{"compound": "La4Ru4Si3Ge", "space_group": "I4mm", "system": "pressure: 1 GPa", "method": "PET-MAD-S 1.6 (machine-learned potential)", "lowest q = 0 optical phonon frequency ν_opt (minus sign if imaginary) [cm-1]": 76.16}
{"compound": "Al3PAsSb", "space_group": "C222", "system": "-3% uniaxial strain along [010], other dimensions held", "method": "PET-OMat-S (machine-learned potential)", "total energy per atom referenced to zero strain [meV atom⁻¹]": 6.798, "applied uniaxial stress (σ > 0 for tension) [GPa]": -2.939}
{"compound": "CsLiMnTe2", "space_group": "I-4m2", "system": "-1.6% biaxial strain in the (001) plane", "method": "HSE", "remark": "not the ground state", "lowest q = 0 optical phonon frequency ν_opt (minus sign if imaginary) [cm-1]": 47.46}
{"compound": "Cs2MgH4", "space_group": "I4/mmm", "system": "uniaxial strain ε = -0.8% along [100]", "method": "HSE", "lowest q = 0 optical phonon frequency ν_opt (minus sign if imaginary) [cm-1]": 60.75}
{"compound": "TaVIr2O8", "space_group": "Immm", "system": "+1% (001) biaxial strain", "method": "AM05", "magnetization M [μ_B/atom]": 0.08}
{"compound": "magnesium silicon phosphide", "space_group": "Cm", "method": "HSE", "remark": "doubtful: it includes the strain energy of another functional's geometry", "heat of formation [eV/atom]": -0.43}
{"compound": "Zn2ScIn3O8", "space_group": "R-3m", "method": "SG4", "hole effective mass m_h* harmonically averaged over directions [m0]": 1.264}
{"compound": "NaScBi2O6", "space_group": "R3", "system": "+1.5% (0001) biaxial strain", "method": "SCAN0", "calculated smallest valence-to-conduction band gap at the same k-point [eV]": 2.529}
{"compound": "ZrMo2O8", "space_group": "C2/c", "system": "-0.8% uniaxial strain along [010]", "experimental value": "ZrMo2O8 (C2/c): a = 11.424, b = 7.93, c = 7.461 Å (single crystal, 293 K, single-crystal X-ray diffraction, on the paper's own axes); unstrained ZrMo2O8 (monoclinic, C2/c): density 4.771 g/cm³ (powder, X-ray density, X-ray diffraction)", "method": "r²SCAN", "unit cell dimension a [Å]": 11.53, "lattice constant b [Å]": 7.856, "c lattice constant [Å]": 7.482, "volumetric mass density [g/cm^3]": 4.766, "mean NN distance [Å]": 1.827, "minimum first-shell distance around Mo [Å]": 1.682}
{"compound": "Ti5WCu2", "space_group": "I4/mmm", "method": "rev-vdW-DF2", "V/N [Å³ per atom]": 15.2}
{"compound": "TiAg", "space_group": "Pmma", "system": "+2.4% (010) biaxial strain", "method": "r²SCAN", "remark": "without LO-TO splitting", "ω_max(Γ) [cm-1]": 198}
{"compound": "ordered Zn0.25Hg0.75Te", "space_group": "P-43m", "method": "GGA-PBEsol", "calculated electronic band gap [eV]": 0.00}
{"compound": "AgGeSiP3", "space_group": "P1", "method": "SG4", "DOS within ~0.4 eV of E_F [states/eV per atom]": 0.148}
{"compound": "Ca5NbO6", "space_group": "C2/m", "system": "uniaxial strain ε = -1.2% along [100]", "method": "GGA-PBEsol", "remark": "without LO-TO splitting", "ω_max(Γ) [cm-1]": 438}
{"compound": "Co2GaGe", "space_group": "Fm-3m", "method": "DFT-LDA", "heat of formation [eV/atom]": -0.18}
{"compound": "Ga3AlSbAs3", "space_group": "Amm2", "method": "GFN1-xTB (tight binding)", "lowest q = 0 optical phonon frequency ν_opt (minus sign if imaginary) [cm-1]": 23.48}
{"compound": "NiPt5Cu4Ga2", "space_group": "C2/m", "method": "SOGGA", "DOS within ~0.4 eV of E_F [states/eV per atom]": 0.456}
{"compound": "Mg2PAt", "space_group": "I-42d", "method": "PET-MAD-S 1.6+D3(BJ) (machine-learned potential)", "compression modulus [GPa]": 30}
{"compound": "cubic cadmium telluride", "system": "-2% (111) biaxial strain", "experimental value": "unstrained CdTe (F-43m): volume 34.01 Å³/atom (diffraction)", "method": "GGA-PBEsol", "V/N [Å³ per atom]": 33.4}
{"compound": "BaCaMg", "space_group": "P4/nmm", "method": "r²SCAN", "product of resistivity and electron mean free path along the c direction [10⁻¹⁶ Ω m²]": 30.41}
{"compound": "V3Ta2TiC6", "space_group": "P4mm", "method": "GGA-PBEsol", "heat of formation [eV/atom]": -0.62}
{"compound": "HfZrZn", "space_group": "P6_3/mmc", "method": "HSE", "DOS within ~0.2 eV of E_F [states/eV per atom]": 1.067}
{"compound": "ordered Mn2In0.5Al0.5", "space_group": "Cmmm", "method": "PET-OMat-S (machine-learned potential)", "heat of formation [eV/atom]": 0.02}
{"compound": "Al3NP2", "space_group": "P3m1", "method": "PET-MAD-S 1.6+D3(BJ) (machine-learned potential)", "C44 [GPa]": 53.35, "polycrystalline Poisson's ratio ν (Hill average)": 0.264, "empirical Vickers hardness estimate [GPa]": 8.506, "aggregate compressional wave velocity V_P [km/s]": 8.203, "speed of sound (shear waves, polycrystal) [km/s]": 4.649, "elastic Debye temperature θ_D [K]": 602.6}